Sn2GeSeTe2 (space group P3m1), -1% biaxial strain in the (0001) plane
functional: r²SCAN
energy relative to the unstrained cell: 1.421 meV/atom
mean in-plane stress, positive in tension: -0.733 GPa

Mn3Ir (space group I4/mmm)
functional: PBEsol
remark: doubtful
formation energy: -0.1 eV/atom

Ni6In (space group R-3)
functional: PBEsol
volume: 12 Å³/atom

SnGe4C7 (space group P3m1)
functional: GFN1-xTB (tight binding)
remark: without LO-TO splitting
highest zone-center phonon: 1163 cm-1

PdCrTe4 (space group P2/m)
functional: HSE06
density of states within about 0.2 eV of the Fermi level: 0.274 states/eV per atom
spin polarisation near the Fermi level: 10.31 %
largest spin moment on one atom: 3.258 μB

Ga4Al3InAs6Bi2 (space group Cm)
functional: PBEsol
formation energy: -0.2 eV/atom

In3GaAs2Sb2 (space group Pmm2), -0.5% uniaxial strain along [010]
functional: LDA
volume: 29 Å³/atom

Sr3PtIn3Sn2 (space group P-62m), +0.5% [0001] uniaxial strain
functional: PET-OMat-S (machine-learned potential)
volume: 29 Å³/atom

CdSbO2F (space group P21/m), +1% uniaxial strain along [010]
functional: HSE06+D3
longest distance from O to its first shell of neighbours: 2.140 Å
mean transverse strain: -0.528 %

Mo3Sb (space group Pm-3n), (001) plane strained biaxially by +2%
functional: AM05
density of states within about 0.2 eV of the Fermi level: 0.726 states/eV per atom

Ca2SiTe4 (space group P2_1/m)
functional: revTPSS
hole mass (harmonic mean over directions): 0.393 m_e

SnGe (space group P6_3mc)
functional: PBEsol
lowest optical phonon at the zone centre (negative if imaginary): 29.18 cm⁻¹

TiSn3S7Se (space group R3m), +1% [0001] uniaxial strain
functional: PBEsol
hole mass (harmonic mean over directions): 0.808 m_e
energy relative to the unstrained cell: 0.493 meV/atom
uniaxial stress, positive in tension: 0.756 GPa

Y2NiZnO6 (space group R-3), in the Y2PdZnO6 lattice
functional: HSE06
calculated band gap: 2.5 eV

C34H24Se2 (space group C2/c)
functional: r2SCAN+D4
volume: 10 Å³/atom

UIrGa5 (space group P4/mmm), +0.5% uniaxial strain along [100]
functional: SevenNet-0 (machine-learned potential)
volume: 18 Å³/atom
experimental value: unstrained UIrGa5 (P4/mmm): volume = 17.96 Å³/atom (diffraction)